DFT results

At the optB88-vdW level, C2N2O6S2 in C2/c, monoclinic (at 6 GPa) shows a volume per atom of 10.6 Å^3/atom.
According to DFT-HSE06, CsCl-type InLa in Pm-3m, cubic has a volume per atom of 30.9 Å^3/atom.
At the DFT-HSE06 level, S3Se2TeZn6 in R3m, rhombohedral shows a volume per atom of 22.4 Å^3/atom.
At the DFT-PBEsol level, ordered Cs0.5Na0.5Br in P4/nmm, tetragonal shows a volume per atom of 37.5 Å^3/atom.
According to vdW-DF3-opt2, HfWSe4 in P-3m1 has a volume per atom of 22.2 Å^3/atom.
According to rev-vdW-DF2, IBr3 in P-1 (at 4 GPa) has a volume per atom of 28.6 Å^3/atom.
At the DFT-PBEsol level, LaSb2 (lanthanum diantimonide) in P4/nmm, tetragonal shows a volume per atom of 29.2 Å^3/atom.
At the DFT-r2SCAN level, Hg4SeTe4Zn in R3m, rhombohedral (-1% uniaxial strain along [0001]) shows a volume per atom of 32.8 Å^3/atom.
At the HSE06+D3 level, Ga5Al3TeSe7 in P3m1 (at 3 GPa) shows a volume per atom of 23.5 Å^3/atom.
According to PET-OMat-S (machine-learned potential), Ge2MnNiY in I-4m2, tetragonal has a volume per atom of 16.8 Å^3/atom.
At the PET-MAD-S 1.6 (machine-learned potential) level, NNa9Te3 in Pm-3m, cubic shows a volume per atom of 25.4 Å^3/atom.
At the r2SCAN+rVV10 level, TiW2Se4Te2 in P3m1 shows a volume per atom of 23.2 Å^3/atom.
At the r2SCAN+SOC level, Ca3PtPd8 in R-3m shows a volume per atom of 18.2 Å^3/atom.
According to MACE-MPA-0 (machine-learned potential), ZnSnBi2 in Fm-3m has a volume per atom of 27.2 Å^3/atom.
At the DFT-HSE06 level, CsSrBr3 (cesium strontium bromide) in P4/mbm, tetragonal shows a volume per atom of 41.8 Å^3/atom.
At the LAK level, AlPd3 in Pm-3m, cubic shows a volume per atom of 15.5 Å^3/atom.
At the DFT-r2SCAN level, AuGe3Sr in I4mm, tetragonal shows a volume per atom of 21.7 Å^3/atom.
At the r2SCAN+SOC level, Hf4InRu5 in P4/mmm, tetragonal shows a volume per atom of 16.8 Å^3/atom.
According to EAM (force field), Co2W in Fd-3m, cubic has a volume per atom of 12.8 Å^3/atom.
At the DFT-r2SCAN level, CoFe3Pd3 in R3m, rhombohedral shows a volume per atom of 13.4 Å^3/atom.
According to DFT-HSE06, C2GePb2Sn in I-4m2, tetragonal has a volume per atom of 21.9 Å^3/atom.
At the rev-vdW-DF2 level, S (sulphur) in P41212, tetragonal (at 4 GPa) shows a volume per atom of 19.4 Å^3/atom. Measurements on S (Fddd) at ambient pressure find a volume of 25.78 Å³/atom (diffraction).
At the MS2 level, SnTe3 in P4/nmm, tetragonal shows a volume per atom of 30.7 Å^3/atom.
According to AM05, FeIr2V in Pmmm, orthorhombic has a volume per atom of 12.9 Å^3/atom.
According to BEEF-vdW, As2BaZn2 in P-3m1, trigonal has a volume per atom of 25.2 Å^3/atom. As measured, As2BaZn2 (Pnma) has a volume of 23.19 Å³/atom (diffraction).
At the PET-MAD-S 1.6 (machine-learned potential) level, HfSnO4 in P-4m2 shows a volume per atom of 11.3 Å^3/atom.
At the DFT (LDA) level, Mg2CoAl in P63/mmc shows a volume per atom of 15.9 Å^3/atom.
According to DFT-r2SCAN, F4KO2OsRb in Cm, monoclinic (at 16 GPa) has a volume per atom of 12.3 Å^3/atom.
According to DFT-PBEsol, Rb2FeO4 (rubidium ferrate) in Cmcm, orthorhombic (spins ferromagnetic) has a volume per atom of 19.5 Å^3/atom.
At the DFT (LDA) level, Ag2AuF6Ga in C2/m, monoclinic shows a volume per atom of 12.6 Å^3/atom.
According to PET-MAD-S 1.6 (machine-learned potential), Mg2GeO4 (magnesium orthogermanate) in I-42d, tetragonal (+3% biaxial strain in the (001) plane) has a volume per atom of 12.4 Å^3/atom. Experimentally, unstrained Mg2GeO4 (Fd-3m) has a volume of 10.01 Å³/atom (diffraction).
At the PET-OMat-S+D3(BJ) (machine-learned potential) level, C2H9N4Te4P in Cc, monoclinic shows a volume per atom of 15.8 Å^3/atom.